| compound | space group | case | functional | result | measured |
|---|---|---|---|---|---|
| LiCo6B4 | P-6m2, No. 187 | - | MACE-MPA-0 (machine-learned potential) | volume 9 Å³ per atom | - |
| Cd7ZnSe8 | P3m1 | - | HSE06@PBE | calculated smallest direct gap 1.456 eV | - |
| GeSi5 | P3m1 | at 3 GPa | DFT-HSE06 | calculated smallest direct gap 2.248 eV | - |
| CdCl2-type NiCl2 | - | under biaxial strain of -2% in the (0001) plane | DFT-r2SCAN | largest spin moment on one atom 1.590 μB | unstrained NiCl2 (R-3m): ordered moment = 2.11 μB (for Ni) |
| zinc-blende CdS | F-43m | -0.75% biaxial strain in the (111) plane | DFT-PBEsol | calculated band gap 1.0 eV | unstrained CdS (zincblende, F-43m): band gap = 2.4 eV (300 K, direct) |
| chalcopyrite AgGaTe2 | - | - | DFT (LDA) | volume 29 Å³ per atom | volume = 29.51 Å³/atom (diffraction) |
| YNbCS | R3m, No. 160 | - | PET-OMat-S (machine-learned potential) | bulk modulus 139 GPa | - |
| delta2-MoN | - | +1.5% uniaxial strain parallel to [1-100] | MACE-MPA-0 (machine-learned potential) | energy relative to the unstrained cell 3.480 meV/atom; uniaxial stress, positive in tension 7.368 GPa | - |
| PbHfO2S | P4/mmm | at 2.5 GPa | DFT-PBE | calculated smallest direct gap 1.520 eV | - |
| Li4CoO3 | Cc, No. 9 | - | DFT-r2SCAN | largest spin moment on one atom 2.520 μB | - |
| MoTa2VO8 | Cm, No. 8 | under biaxial strain of -1% in the (001) plane | DFT-r2SCAN | net magnetic moment 0.2 μB per atom | - |
| WC-type NbN | P-6m2, No. 187 | under biaxial strain of -0.8% in the (0001) plane | DFT-PBE | lattice constant a 2.936 Å; lattice constant c 2.889 Å; density 8.232 g/cm³; mean distance to the nearest neighbour 2.227 Å; shortest distance from Nb to its first shell of neighbours 2.227 Å; longest distance from Nb to its first shell of neighbours 2.227 Å | unstrained NbN (WC type, P-6m2): a = 2.95 Å (Nb-rich limit of homogeneity range); unstrained NbN (cubic, Fm-3m): density = 8310 kg/m³, or 8.31 g/cm³ |